crystal; space group; system; theory; remark; result; measured
AlN; Fm-3m; (110) surface plane, 22.9 Å thick layer; PBE0@PBE; -; calculated minimum direct band gap 3.198 eV; AlN (F-43m): smallest direct gap 5.93 eV (film, spectroscopic ellipsometry)
Pt2GeSi; Pmma; (100) surface plane, 5.0 Å thick layer; DFT-PBE; -; surface energy σ 0.57 J/m2; -
Hf3W3BiSb; R3; -; TPSS; -; D(E) averaged from about 0.4 eV below to about 0.4 eV above EF 0.568 states/eV per atom; -
SrTiGeO5; P2_1/c; neutral V(O) center (site 3 of 5), 32-atom supercell, referenced to the pure elements; RPBE; doubtful: it includes the strain energy of another functional's geometry; formation energy 2.95 eV; -
WMo2Si6; C222; (001) surface plane, 6.6 Å thick layer; RPBE; doubtful: it includes the strain energy of another functional's geometry; surface energy σ 1.87 J/m2; -
MnSe; Fm-3m; -; RPBE; not the ground state; "D(E) averaged from about 0.2 eV below to about 0.2 eV above EF 0.550 states/eV per atom; mean magnitude of the group velocity on the Fermi surface 5.637 10⁵ m/s; near-EF spin polarization -18.84 %; maximum local spin moment 4.052 μ_B"; -
LaZnSbO; -; (100)-oriented slab, slab thickness of about 8 Å, indexed in the ordered cell, Sb atoms nearest the surface replaced with P; hybrid DFT (HSE06); -; calculated minimum direct band gap 1.407 eV; -
ScInN2; R-3m; neutral V(In) center, periodic cell with 28 atoms; WC; doubtful; "net spin magnetic moment per cell 0.279 μ_B; maximum local spin moment 0.034 μ_B"; -
CaTi2S4; P2/m; -; DFT-PBEsol; -; "lattice parameter a 5.874 Å; b lattice parameter 3.496 Å; length of lattice vector c 6.843 Å; angle between the a and c axes of the conventional cell 107.0 degrees"; -
SnGeSSe; R3m; -; PET-OMAD-S (machine-learned potential); -; volume 22.8 Å³/atom; -
InGa2Al2As5; Cm; -; DFT (LDA); -; volume 23.2 Å³/atom; -
ScVSi4; F222; (110) surface plane, 8.3 Å thick layer; DFT-PBE; -; workfunction 3.93 eV; -